Calculated properties

When CuAlSn2O6 [R3] (external pressure of 8 GPa) is calculated with LDA, the volume per atom is 10.1 Å^3/atom.
We ran SevenNet-l3i5 (machine-learned potential) on MgZn3S3Se [R3m] and found that its volume per atom is 21.8 Å^3/atom.
We ran r2SCAN+D3(BJ)-ATM on Au2HgSiS3Se [Cm] (remark: doubtful: it relaxed to a cell whose proportions differ from the given one's by over 8%) and found that its volume per atom is 23.0 Å^3/atom.
We ran SCAN on C15 Be2Cu and found that its volume per atom is 8.8 Å^3/atom.
We ran r²SCAN on CsBiIn2Br6 [R3] and found that its volume per atom is 42.0 Å^3/atom.
When MgRh5 [R32] (+1.2% biaxial strain in the (0001) plane) is calculated with HSE06, the volume per atom is 14.0 Å^3/atom.
We ran vdW-DF2 on MoRh2Zn [P4/mmm] and found that its volume per atom is 15.5 Å^3/atom.
When BaPdAlSi2 [I4mm] is calculated with HSE06, the volume per atom is 20.6 Å^3/atom.
We ran optB88-vdW on Zr6C2N [P-31m] and found that its volume per atom is 16.9 Å^3/atom.
When KNa2Au3Sb2 [R-3m] is calculated with r²SCAN, the volume per atom is 26.5 Å^3/atom.
When Ti3S2Te4 [P3m1] is calculated with rVV10, the volume per atom is 25.3 Å^3/atom.
When 8H-SiC [P63mc] (+1.5% uniaxial strain along [0001]) is calculated with Vashishta (force field), the volume per atom is 10.4 Å^3/atom. When unstrained SiC (8-layer polytype, P63mc) is measured, the volume is 10.34 Å³/atom (diffraction).
When MnCo2Bi [Immm] is calculated with HSE12s (remark: doubtful: this method may have relaxed the cell to another structure than the given one), the volume per atom is 18.3 Å^3/atom.
We ran MACE-MPA-0 (machine-learned potential) on Ba7CaCd2 [P1] and found that its volume per atom is 51.2 Å^3/atom.
We ran r²SCAN on Ta4CrRu3N4 [I4mm] and found that its volume per atom is 11.7 Å^3/atom.
We ran HSE06 on TaCu2 [P6/mmm] and found that its volume per atom is 13.7 Å^3/atom.
We ran PBEsol on Ga3BP4 [Pmm2] and found that its volume per atom is 17.7 Å^3/atom.
When ScInN2 [P4/nmm] is calculated with r²SCAN, the volume per atom is 12.1 Å^3/atom.
When In5PAs4 [I-4m2] is calculated with PBEsol+D3(BJ), the volume per atom is 26.8 Å^3/atom.
When orthorhombic SiS2 [Ibam] (uniaxial strain ε = -1% along [100]) is calculated with r2SCAN+D3(BJ), the volume per atom is 24.1 Å^3/atom. In experiments on unstrained SiS2 (Ibam), the volume is 24.96 Å³/atom (diffraction).
When MgCdTe2 [Amm2] is calculated with SOGGA, the volume per atom is 33.1 Å^3/atom.
When PdPtS4 [P2/m] is calculated with r2SCAN+D3(BJ), the volume per atom is 18.2 Å^3/atom.
When Ag2HgSnS4 [I-42m] (uniaxial strain ε = -0.5% along [001]) is calculated with HISS, the volume per atom is 24.5 Å^3/atom.
We ran PET-MAD-S 1.6+D3(BJ) (machine-learned potential) on AgAlTeSe [I2_12_12_1] and found that its volume per atom is 27.0 Å^3/atom.
We ran SevenNet-l3i5 (machine-learned potential) on K2SeCl4 [I4/mmm] and found that its volume per atom is 31.7 Å^3/atom.
We ran HSE06 on InGaS2Se [Cm] (+0.75% biaxial strain in the (001) plane) and found that its volume per atom is 25.9 Å^3/atom.
We ran LDA on In2AlBAs4 [Amm2] and found that its volume per atom is 22.3 Å^3/atom.
We ran PBEsol+D3 on La3Au3SbP2H3 [R3] and found that its volume per atom is 17.9 Å^3/atom.
We ran rVV10 on CaN2Cl2 [C2/m] and found that its volume per atom is 25.3 Å^3/atom.
We ran r²SCAN on Ge4Si [C2/m] and found that its volume per atom is 22.2 Å^3/atom.
When Ni4InAl3 [P4/mmm] is calculated with r²SCAN, the volume per atom is 12.6 Å^3/atom.
We ran PET-OMAD-S (machine-learned potential) on Ga2AlP2Sb [Cm] and found that its volume per atom is 22.6 Å^3/atom.